Computed values

1. orthorhombic GeNi: DFT (PBEsol) mean atomic volume 13 Å³/atom [observed: volume 13.40 Å³/atom (diffraction)]
2. CdLi₂P₂Zn in R3m, (112̄0) face, film thickness 6.3 Å: DFT (PBEsol) ionization potential (IP) 4.4 eV
3. tetragonal O₂Zr, (1 0 0) face, film thickness 7.2 Å: SevenNet-0 (machine-learned potential) surface energy 0.9 J/m^2 [observed: O2Zr (tetragonal, P42/nmc): mean surface energy 0.9 J/m² (nanostructure, surface enthalpy, nanocrystalline samples, area from XRD crystallite size, oxide melt solution calorimetry)]
4. zinc-blende CdS, (1 1 0) face, film thickness 4.2 Å: PET-OMat-S (machine-learned potential) surface energy 0.3 J/m^2
5. PdNiGeSi in Pm, neutral Ni vacancy (site 2 of 2), 32-atom cell: DFT (PBEsol) average DOS within approximately ±0.4 eV of the Fermi level 0.290 states/eV per atom
6. As₃Ga₄P in P4̄3m, Te at the P position, sublattice concentration 1/4: DFT (PBEsol) (remark: doubtful) substitutional energy 1.1 eV
7. GaInSSe in P6̄m2, Mg at the In position, sublattice concentration 1/8: DFT (LDA) (remark: doubtful) total spin magnetic moment of the cell 0.012 Bohr magnetons, largest on-site spin moment 0.001 Bohr magnetons
8. Al₅AsP₄ in R3m: DFT (LDA) mean atomic volume 21 Å³/atom
9. B2 CoFe in Pm3̄m, (1 1 0) face, film thickness 11.9 Å: DFT (PBEsol) average nearest-neighbour interatomic distance 2.403 Å, film thickness t from the outermost nuclear positions 10.01 Å, smallest interatomic separation 2.338 Å
10. BaIn₄ in I4/mmm, (1 0 0) face, film thickness 4.9 Å: DFT (PBE) (remark: doubtful: it includes the strain energy of another functional's geometry) surface energy 0.5 J/m^2
11. MoO₃, 2D slab: DFT (PBEsol) cell length a 3.664 Å, length of lattice vector b 3.876 Å, thickness excluding van der Waals radii 6.229 Å
12. NbWTe4 in P-6m2, neutral Te vacancy (next to 3 Nb), 24-atom cell, from the pure elements: MACE-MPA-0 (machine-learned potential) (remark: doubtful: it includes the strain energy of another functional's geometry) formation enthalpy 2.4 eV
13. SSeW, P at the S position in a sheet, sublattice concentration 1/12: DFT (PBE) (remark: doubtful) electron affinity 4.9 eV
14. Al₂As₃In in P3m1, neutral Li interstitial defect, periodic cell with 24 atoms: PBE+D3(BJ) theoretical max. energy gap near E_F 1.084 eV, theoretical energy separation between the highest filled and lowest empty states 0.000 eV
15. CoFeNi₂ in Pmmm, (1 1 0) face, film thickness 6.0 Å: DFT (PBEsol) surface energy 2.4 J/m^2
16. Zn3CdSe4 in P-43m: Stillinger-Weber (force field) mean atomic volume 24 Å³/atom